With PBE0, we obtain for rutile MgF2 (space group P4_2/mnm) (on the r2SCAN structure) a theoretical band gap of 10.24 eV. In experiments on it, the band gap is 12.4 eV (reflectance). With r²SCAN, we obtain for monoclinic Li2SO4·H2O (space group P2_1) (on the r2SCAN+D4 structure) an electronic permittivity of 2.22. Calculations on hexagonal palladium silicide Pd2Si (space group P-62m) with PBE0 yield a Debye temperature of 325 K. Experiment gives it a Debye temperature of 337 K (calorimetric, low-temperature specific heat). With optB86b-vdW, we obtain for CdSb-type ZnAs an energy of formation of -0.13 eV/atom. With B3LYP, we obtain for rock salt NaBr a theoretical least direct gap of 5.57 eV. Experiment gives it a band gap of 7.5 eV (rock-salt, approximate). With r²SCAN, we obtain for spinel MnCr2S4 (space group Fd-3m) a lattice constant a of 10.110 Å. In experiments on it, a = 10.129 Å (spinel). With r2SCAN0, we obtain for rutile GeO2 (space group P42/mnm) a volume of 9.1 Å³/atom. Experimentally, it has a volume of 9.22 Å³/atom (diffraction). Calculations on tetragonal hafnium silicide Hf3Si2 (space group P4/mbm) with r2SCANh yield a volume of 18.0 Å³/atom. Calculations on spinel CdCr2O4 (space group Fd-3m) with PBE yield an electronic permittivity of 6.15. As measured, it has an electronic permittivity of 4.6 (cubic spinel, single crystal, infrared reflectivity fit). With r2SCANh, we obtain for orthorhombic Na2SiO3 (space group Cmc2_1) a theoretical band gap of 5.54 eV. Calculations on rock salt LiCl (space group Fm-3m) with optB88-vdW yield a volume of 16.6 Å³/atom. Experiment gives it a volume of 17.00 Å³/atom (diffraction). Calculations on spinel FeCr2S4 (space group Fd-3m) with rev-vdW-DF2 yield an energy of formation of -0.68 eV/atom. In experiments on it, the formation enthalpy is -0.8392 eV/atom (daubreelite, 298.15 K). With BEEF-vdW, we obtain for hexagonal Lu-In compound Lu5In3 (space group P6_3/mcm) a volume of 27.6 Å³/atom. With r²SCAN, we obtain for perovskite YTiO3 (space group Pnma) (remark: without LO-TO splitting) a top optical phonon of 607 cm-1. In the lab, it shows a highest zone-centre phonon of 650 cm⁻¹ (single crystal, 80 K, polarized Raman scattering). Calculations on orthorhombic OsB2 with r²SCAN yield a lattice constant a of 2.877 Å, a lattice constant b of 4.684 Å and a lattice constant c of 4.076 Å. Experiment gives OsB2 (Pmmn) a = 4.684, b = 2.871, c = 4.075 Å (on the paper's own axes). Calculations on AlB2-type HoB2 with BEEF-vdW, with its ensemble's spread yield an energy of formation of -0.61 eV/atom. With optB86b-vdW, we obtain for Ti5Si3 (space group P63/mcm) a net moment of 0.00 μB/atom. With PBE+U, we obtain for tetragonal scheelite BiVO4 (remark: of the electrons alone, at long wavelengths) a refractive index of 2.63 and a birefringence of 0.209. Measurements on BiVO4 (phase not stated) find a refractive index of 2.45 (at 670 nm, mean index). Calculations on orthorhombic lithium magnesium vanadium oxide LiMgVO4 (space group Cmcm) with revPBE+D3 yield a volume of 10.7 Å³/atom. Experiment gives it a volume of 10.80 Å³/atom (293 K, diffraction). Calculations on monoclinic cesium mercury iodide Cs2Hg3I8 (space group Cm) (on the r2SCAN+rVV10 structure) with HSE06 (remark: it relaxed far from the starting structure) yield a theoretical least direct gap of 2.61 eV. With rev-vdW-DF2, we obtain for ZrW2O8 (space group P213) an elastic constant C33 of 145 GPa, an elastic constant C44 of 25.5 GPa and an elastic constant C66 of 25.5 GPa. In experiments on it, the C44 is 29.4 GPa (0 K, resonant ultrasound). With LDA, we obtain for tetragonal copper iron selenide CuFeSe2 (space group P-42m) a volume of 18.6 Å³/atom. Measurements on CuFeSe2 (P-42c) find a volume of 21.12 Å³/atom (diffraction). With vdW-DF3-opt2, we obtain for rock salt EuTe (space group Fm-3m) (remark: the same as without the splitting, since it is a metal in vdW-DF3-opt2) a highest phonon at Γ with LO-TO splitting of 120 cm⁻¹. In experiments on EuTe (phase not stated), the zone-centre LO phonon is 145 cm⁻¹ (1.8 K, resonant Raman scattering). Calculations on monoclinic Pb2Nb2O3(SeO3)4 (space group C2/c) with PBE+D3 yield a volume of 15.8 Å³/atom. In experiments on Pb2Nb2O3(SeO3)4 (C2/c), the volume is 15.45 Å³/atom (293 K, diffraction). Calculations on tetragonal neodymium vanadium oxide NdVO4 (space group I4_1/amd) with PBE0 (remark: 4f levels left out) yield a theoretical least direct gap of 5.38 eV. As measured, NdVO4 (I41/amd) has an optical gap of 3.72 eV (at room temperature, by reflectance and optical absorption, on a single crystal). With vdW-DF-cx, we obtain for delafossite CuCrO2 an isotropic shear modulus of 50.0 GPa, an isotropic Young's modulus of 136 GPa, an isotropic Poisson's ratio of 0.356, an elastic constant C11 of 190 GPa, an elastic constant C12 of 77.3 GPa and an elastic constant C13 of 152 GPa. As measured, it has a C11 of 242 GPa (experimental value quoted from Aktas et al.). With optB86b-vdW, we obtain for Ti3AlC2 MAX phase an energy of formation of -0.85 eV/atom. Calculations on orthorhombic La-Rh compound LaRh (space group Cmcm) with r2SCAN+rVV10 yield a volume of 23.2 Å³/atom. With BLYP, we obtain for Nb2CAs MAX phase a bulk modulus of 181 GPa. Measurements on Nb2CAs (P63/mmc) find a bulk modulus of 224 GPa (295 K, synchrotron X-ray diffraction in a diamond anvil cell to 41 GPa). With rVV10, we obtain for skutterudite IrSb3 a longitudinal speed of sound of 4.35 km/s, a transverse speed of sound of 2.53 km/s and a Debye temperature of 278 K. Measurements on IrSb3 (Im-3) find a longitudinal speed of sound of 4675 m/s (skutterudite, 298 K, ultrasonic), a transverse speed of sound of 2717 m/s (skutterudite, 298 K, ultrasonic) and a Debye temperature of 303 K (skutterudite). Calculations on orthorhombic iridium germanide IrGe (space group Pnma) with BEEF-vdW, with its ensemble's spread yield an energy of formation of -0.27 eV/atom. Measurements on IrGe (Pnma) find a formation enthalpy of -66.21 kJ/mol (direct synthesis calorimetry). Calculations on monoclinic lead oxide Pb2O3 (space group P2_1/c) with r2SCANh yield an energy of formation of -1.06 eV/atom. Experimentally, Pb2O3 (P21/c) has a formation enthalpy of -491.7 kJ/mol (298 K).